PBE+D3(BJ) run on ZrCl3 (P63/mcm) finished: volume = 25.7 A^3/atom; vs lab value: ZrCl3 (C2/m): volume = 40.84 Å³/atom (diffraction)
PET-MAD-S 1.6 (machine-learned potential) run on tetragonal Pb2SSe (P4/nmm, #129) finished: volume = 28.2 A^3/atom
GGA-PBE run on monoclinic TaNbN2 (C2/m, #12) finished: volume = 10.9 A^3/atom
GGA-PBE run on Y3Sc2Al2N7 (R3m), -0.5% biaxial strain in the (0001) plane finished: volume = 11.9 A^3/atom
GGA-PBEsol run on zinc-blende InBi, +3% equibiaxial strain in (110) finished: volume = 38.9 A^3/atom; vs lab value: unstrained InBi (P4/nmm): volume = 29.88 Å³/atom (diffraction)
rigid-ion Morse (force field) run on orthorhombic Ba3Ti2ZrO9 (Cmmm, #65) finished: volume = 13.5 A^3/atom
GGA-PBE run on orthorhombic Ag2Tl2AsCl (Pmn21, #31) finished: volume = 29.1 A^3/atom
GGA-PBEsol run on La2AuGe3Si3 (Amm2) finished: volume = 21.0 A^3/atom
PET-MAD-S 1.6 (machine-learned potential) run on hexagonal TaNbC2 (P-6m2, #187) finished: volume = 11.6 A^3/atom
PBE+D4 run on orthorhombic MgZnF4 (Cmmm, #65), -0.75% equibiaxial strain in (001) finished: volume = 11.7 A^3/atom
SevenNet-l3i5 (machine-learned potential) run on LiFe6SnGe3 (R3m), -1.6% biaxial strain in the (0001) plane finished: volume = 13.5 A^3/atom
MACE-MPA-0 (machine-learned potential) run on orthorhombic La3Sc (Imm2, #44), [010] axis strained uniaxially by -1.2% finished: volume = 33.6 A^3/atom